monoclinic TiO: calculated and measured properties

Volume: experiment: 10.80 Å³/atom (diffraction) | calculated: LDA 10.16 Å³/atom; SCAN 10.7 Å³/atom; PET-MAD-S 1.6 (machine-learned potential) 10.65 Å³/atom; r2SCAN+U 11.12 Å³/atom; PBE 10.85 Å³/atom; PET-OMat-S (machine-learned potential) 10.86 Å³/atom; TPSS 10.73 Å³/atom
Density: experiment: 4.93 g/cm³ (α, monoclinic, theoretical density) | calculated: PBE 4.885 g/cm³; r2SCAN+U 4.77 g/cm³
Formation energy: experiment: -519.61 kJ/mol, or -2.6927 eV/atom (formation enthalpy, s-A (low-temperature), 298 K); -542.7 kJ/mol, or -2.812 eV/atom (formation enthalpy, monoclinic, 298 K); -542.66 kJ/mol, or -2.8121 eV/atom (formation enthalpy, alpha) | calculated: PBE -2.514 eV/atom; r2SCAN+U -2.602 eV/atom